DFT results

Crystal  Symmetry  Method  Mean atomic volume [Å³/atom]  experiment
Li3MgW2Pd18  I4mm  PBEsol  14  -
rocksalt yttrium nitride  -  WC  14  volume = 14.65 Å³/atom (diffraction)
SnGaFeZr6  P-6  PBEsol  20  -
AlSrSiH  P3m1  HSE06  19  -